Computed values

* hexagonal InGaO3 (P63/mmc), on the r2SCAN structure: DD-r2SCANH with spin-orbit coupling calculated smallest direct gap 4.56 eV [experimental value: InGaO3 (β-Ga2O3 type, C2/m): band gap = 3.3 eV (approximate)]
* orthorhombic zinc germanium nitride (Pna2₁): r2SCAN meta-GGA calculated smallest direct gap 2.23 eV [experimental value: band gap = 3.4 eV (photoluminescence)]
* rhombohedral CsGeBr3 (R3m), on the r2SCAN+rVV10 structure: CAM-B3LYP calculated smallest direct gap 4.06 eV
* CrVO4-type indium vanadate: PBE0 calculated smallest direct gap 5.60 eV
* thortveitite-type manganese(II) pyrophosphate: HSE06 hybrid DFT calculated smallest direct gap 5.43 eV
* beta-gallium(II) sulfide (P6₃/mmc): HSE06+D3 calculated smallest direct gap 2.76 eV [experimental value: smallest direct gap = 2.8 eV (298 K, approximate one-photon absorption edge)]
* γ-Ag2WO4 (Fd-3m): HSE06, corrected for spin-orbit coupling calculated smallest direct gap 3.28 eV [experimental value: band gap = 3.21 eV (powder, diffuse reflectance)]
* As1 Nb2 Rb3 Se11 (Cc), cell and ions relaxed in r2SCAN+rVV10: CAM-B3LYP calculated smallest direct gap 4.66 eV